First-principles data

monoclinic HgMg5STe5 (space group Cm, #8) by PBEsol => calculated lowest direct bandgap 1.443 eV
cubic RbBr (space group Pm-3m, #221), (001) in-plane biaxial strain of +1% by LDA => volume 31.7 Å³ per atom; vs measured: unstrained RbBr (Fm-3m): volume 40.65 Å³/atom (diffraction)